Simulation summary

* In3AlN4 (Pm), -1.5% biaxial strain in the (100) plane: PBEsol hole effective mass (harmonic mean over directions) 0.156 m₀, strain energy per atom 6.201 meV per atom, mean in-plane stress σ∥ (positive = tensile) -4.530 GPa
* WGeO4 (Pnna), +0.5% biaxial strain in the (010) plane: r2SCAN longest W bond length in the first coordination shell 2.104 Å, εzz (z normal to the (010) plane) -0.262 %
* Co3NiSi4 (R3): PBE (remark: doubtful: it includes the strain energy of another functional's geometry) ΔHf -0.54 eV atom⁻¹
* MnPt2CoB2 (Cm), +2.4% biaxial strain in the (001) plane: SevenNet-l3i5 (machine-learned potential) strain energy per atom 11.98 meV per atom, mean in-plane stress σ∥ (positive = tensile) 6.846 GPa
* ordered In0.5Ga0.5P0.5As0.5 (P-4m2), -2.4% biaxial strain in the (110) plane: TASK computed band-gap energy 1.36 eV
* Ca2Mn2CuO5 (Cmmm): PBE+U net spin moment 0.00 μ_B/atom
* Zr2TiN3 (I4/mmm): PBE (remark: doubtful: it includes the strain energy of another functional's geometry) ΔHf -1.70 eV atom⁻¹
* Pb2HfRuO6 (P4/mmm), at 9 GPa: HSE06 computed band-gap energy 0.00 eV
* PdTe2 (P-3m1), +1.2% biaxial strain in the (0001) plane: PBE volume 26.4 Å^3/atom [observed: unstrained PdTe2 (P-3m1): volume 23.90 Å³/atom (113 K, diffraction)]
* cinnabar-type cadmium telluride, +3% biaxial strain in the (10-10) plane, other dimensions held: bond-order (force field) strain energy per atom 16.93 meV per atom, mean in-plane stress σ∥ (positive = tensile) 2.685 GPa
* Nb2CAs MAX phase (P63/mmc), +2.4% biaxial strain in the (0001) plane: LDA+SOC DOS within ~0.2 eV of EF 0.339 states/eV per atom
* VW7N8 (P3m1), -0.75% uniaxial strain along [0001]: PBEsol lattice parameter a 5.666 Å, length of lattice vector c 5.640 Å, density ρ 15.36 g/cm3, mean nearest-neighbour distance 2.130 Å, shortest W nearest-neighbour distance 2.129 Å, longest W bond length in the first coordination shell 2.196 Å
* fcc copper: r2SCAN density ρ 9.127 g/cm3, mean nearest-neighbour distance 2.538 Å, lattice parameter a 3.589 Å, average distance from the Cu site to its 12 nearest neighbors 2.538 Å [observed: density 8.94 g/cm³ (ccp, 293 K), a = 3.61 Å (cubic)]
* Cu2BiSb (P-6m2): PET-OMAD-S (machine-learned potential) volume 19.8 Å^3/atom
* gamma-tungsten(VI) oxide: PBE lattice parameter a 7.740 Å, length of lattice vector b 7.552 Å, length of lattice vector c 7.858 Å, density ρ 6.705 g/cm3, mean nearest-neighbour distance 1.820 Å, interaxial angle β in the conventional cell 90.01 deg [observed: a = 7.297, b = 7.528, c = 7.68 Å (monoclinic, powder, P21/n setting, XRD Rietveld refinement, on the paper's own axes), density 7.16 g/cm³ (specific gravity)]
* ordered RbCl0.6Br0.4 (Immm): optB88-vdW (remark: doubtful) hole effective mass (harmonic mean over directions) 1.984 m₀
* TlGaSeTe (P3m1): PET-OMAD-S+D3(BJ) (machine-learned potential) lowest Γ-point phonon frequency excluding acoustic modes (imaginary reported as negative) 19.81 1/cm
* NiO2 (R-3m): PBE+D3(BJ) ΔHf -0.68 eV atom⁻¹
* TiPtSiGe (Pmc21), +3% biaxial strain in the (001) plane: LAK DOS within ~0.2 eV of EF 0.496 states/eV per atom, strain energy per atom 15.44 meV per atom, mean in-plane stress σ∥ (positive = tensile) 4.923 GPa
* RhNi2 (P-3m1): MACE-MPA-0 (machine-learned potential) ΔHf 0.06 eV atom⁻¹
* ordered In0.6Al0.4As0.4Sb0.6 (R3m): HSE06 computed band-gap energy 0.00 eV
* LaCrTeO6 (P-31c): r2SCAN largest atomic spin magnetic moment 2.850 μB
* AlB3N4 (Pm), +3.6% shear strain between [100] and [010]: PBEsol strain energy per atom 6.339 meV per atom, shear stress 7.476 GPa
* ZrTaC2 (R-3m): optB86b-vdW DOS within ~0.2 eV of EF 0.290 states/eV per atom, average band velocity magnitude at EF 7.129 10⁵ m/s